First-principles data

| crystal | symmetry | system | theory | static dielectric constant ε_0 | measured |
|---|---|---|---|---|---|
| wurtzite BeO | P63mc | +2.25% shear strain between [1-100] and [11-20] | PBEsol+D3(BJ) | 7 | unstrained BeO (P63mc): static permittivity = 6.7 (ceramic) |
| BeCd₃S₄ | #215 | +1% (001) biaxial strain, out-of-plane dimension fixed | r2SCAN | 9 | - |
| CaHN | I4mm | - | r2SCAN | 14 | - |
| CsFH | #12 | -0.75% axial strain in the [100] direction | PBEsol | 7 | - |
| GaLaO₃ | #194 | - | r2SCAN | 65 | GaLaO3 (Pnma): static permittivity = 27 (by microwave measurement, on a polycrystal) |
| Br₆CdGaRb | #149 | - | PBEsol | 8 | - |
| Ba₂O₆SrW | #225 | - | r2SCAN | 92 | - |
| CsLiTe₂Zn | #119 | - | PBEsol | 11 | - |
| K₂S₄SrZn₂ | #12 | - | PBEsol | 10 | - |
| CaLi₂P₂Sr | #164 | - | PBEsol | 27 | - |
| BaCaGa₄O₈ | #44 | pressurized to 20 GPa | PBEsol | 10 | - |
| CdAlSiN3 | P21 | - | PBEsol | 11 | - |